Calculated properties

* TiPdSi<sub>2</sub> in Pmc2<sub>1</sub>, (100)-plane biaxial strain: +1%, cell clamped out of plane: PBEsol D(E) averaged from about 0.2 eV below to about 0.2 eV above E<sub>F</sub> 0.435 states/eV per atom, E<sub>strain</sub> 2.384 meV per atom, mean in-plane stress (negative in compression) 3.064 GPa
* Pd<sub>3</sub>Au<sub>3</sub>Sn<sub>2</sub> in Amm2: r2SCAN+rVV10 (remark: doubtful: it includes the strain energy of another functional's geometry) formation enthalpy -0.3 eV per atom
* 2H-Ag: LDA a 2.834 Å, length of lattice vector c 4.630 Å, D<sub>calc</sub> 11.12 g/cm^3, mean nearest-neighbour distance 2.834 Å, minimum first-shell coordination distance d<sub>min</sub> of Ag 2.834 Å, maximum first-shell Ag–neighbour separation r<sub>max</sub> 2.835 Å [observed: a = 2.93, c = 4.79 Å (diffraction); Ag (Fm-3m): density 10.53 g/cm³ (polycrystal, rod)]
* SrBaRu<sub>2</sub>O<sub>6</sub> in Fm-3m, -4.5% equibiaxial strain in (001): SevenNet-0 (machine-learned potential) mean atomic volume 13 Å³ per atom
* Ni<sub>6</sub>GaAl in P4/mmm, external pressure of 4.5 GPa: PBE magnetic moment 0.2 μB per atom
* tetragonal AlTiBi₂O₆ in P4/mmm: PBEsol mean atomic volume 11 Å³ per atom
* CsCdI<sub>2</sub>Br in C2: MACE-MPA-0 (machine-learned potential) largest normal-mode wavenumber at the simulation cell's Brillouin-zone center 134.3 cm-1, configurational energy (Pmmm ordering taken as zero) -1.062 meV per atom
* Pb<sub>2</sub>AlNbO<sub>6</sub> in P4/mmm, (001)-plane biaxial strain: +2%, cell clamped out of plane: MACE-MPA-0 (machine-learned potential) E<sub>strain</sub> 11.93 meV per atom, mean in-plane stress (negative in compression) 7.086 GPa
* Sr<sub>2</sub>Ca<sub>2</sub>As<sub>2</sub>O in Cmm2, +2% equibiaxial strain in (100): PBEsol CBM effective mass 0.28 m_0
* MgCdTe<sub>2</sub> in P4/mmm, [001] axis strained uniaxially by -0.5%: r2SCAN D(E) averaged from about 0.2 eV below to about 0.2 eV above E<sub>F</sub> 0.165 states/eV per atom, Fermi-surface average of v<sub>F</sub> 4.010 10⁵ m/s, E<sub>strain</sub> 0.146 meV per atom, σ (uniaxial, tension positive) -0.378 GPa
* Al<sub>2</sub>PAs in R3m, -1.2% equibiaxial strain in (11-20): PBEsol E<sub>strain</sub> 3.217 meV per atom, mean in-plane stress (negative in compression) -1.952 GPa
* CsCl-type LiHg: PET-OMat-S (machine-learned potential) mean atomic volume 19 Å³ per atom [observed: volume 17.76 Å³/atom (diffraction)]
* TiVSiGe in Pmm2, +1.2% equibiaxial strain in (001): PBE maximum first-shell Ge–neighbour separation r<sub>max</sub> 2.838 Å, strain perpendicular to the (001) plane -1.284 %
* BaPbZr<sub>2</sub>O<sub>6</sub> in Cm: PBEsol (remark: without LO-TO splitting) top zone-centre optical mode 716 cm-1
* Pt<sub>3</sub>SeS<sub>5</sub>, 2D sheet, strained +0.75% along both in-plane axes: RPBE (remark: doubtful) ionization energy 6.1 eV
* Hf<sub>2</sub>TiN<sub>3</sub> in C2/m, [001] axis strained uniaxially by +3.6%: PET-OMAD-S (machine-learned potential) mean atomic volume 11 Å³ per atom
* Cs<sub>2</sub>HfZrBr<sub>6</sub> in P-3m1: PET-OMat-S (machine-learned potential) formation enthalpy -1.5 eV per atom
* MgZn<sub>3</sub>O<sub>4</sub> in Cm, ordered, space group Cm, 46% unlike pairs: rigid-ion Morse (force field) mean atomic volume 12 Å³ per atom
* SrCaTiZrO<sub>6</sub> in F-43m, at the lattice parameters of SrCaHfZrO<sub>6</sub>: HSE06 theoretical E<sub>g</sub> 3.7 eV
* WAl<sub>2</sub> in P6<sub>2</sub>22, at the lattice parameters of WSi<sub>2</sub>: r2SCAN mean nearest-neighbour distance 2.568 Å, average of the 10 shortest interatomic distances from the Al site 2.614 Å
* WSO<sub>6</sub> in P4mm: PBE (remark: without LO-TO splitting) top zone-centre optical mode 1242 cm-1
* Mn<sub>3</sub>FeSiO<sub>7</sub> in P6<sub>3</sub>: PBE+U maximum atom-resolved spin moment 4.500 μB
* rhombohedral SbRuO₃ in R3c: WC D(E) averaged from about 0.2 eV below to about 0.2 eV above E<sub>F</sub> 0.461 states/eV per atom
* TiMo<sub>2</sub>SiC<sub>4</sub> in P3m1, ordered, space group P3m1, 40% unlike pairs: r2SCAN D(E) averaged from about 0.4 eV below to about 0.4 eV above E<sub>F</sub> 0.560 states/eV per atom, configurational energy relative to the ordered P3m1 structure containing 20% unlike pairs 38.30 meV per atom
* ScInN2 in P4/mmm, -1.5% uniaxial strain along [001]: PBEsol ⟨ε<sub>⊥</sub>⟩ 0.436 %
* LaTi<sub>2</sub>BiO<sub>6</sub> in Cm: SevenNet-l3i5 (machine-learned potential) (remark: without LO-TO splitting) top zone-centre optical mode 603 cm-1
* NiCu in P-6m2: PBEsol (remark: doubtful: the k-mesh, or the interpolation on it, may be too coarse) D(E) averaged from about 0.2 eV below to about 0.2 eV above E<sub>F</sub> 0.833 states/eV per atom, Fermi-surface average of v<sub>F</sub> 3.442 10⁵ m/s
* GaBNP in P3m1, external pressure of 2 GPa: rev-vdW-DF2 dilatation ΔV/V -4.136 %
* MoSe<sub>2</sub>, 2D sheet, strained -1% along both in-plane axes: LDA ionization energy 5.5 eV
* rock-salt AgCl in Fm-3m, ε = +1.5% along [110], all other strain components zero: rSCAN CBM effective mass 0.28 m_0 [observed: unstrained AgCl (Fm-3m): electron mass 0.41 m_e (polaron)]
* Cd<sub>2</sub>ZnSeTe<sub>2</sub> in P3m1, +1.5% equibiaxial strain in (0001): Stillinger-Weber (force field) mean atomic volume 30 Å³ per atom
* HfNbTi2O8 in Pmmm: PBE (remark: doubtful) D(E) averaged from about 0.4 eV below to about 0.4 eV above E<sub>F</sub> 0.330 states/eV per atom, spin polarization P close to the Fermi level 20.04 %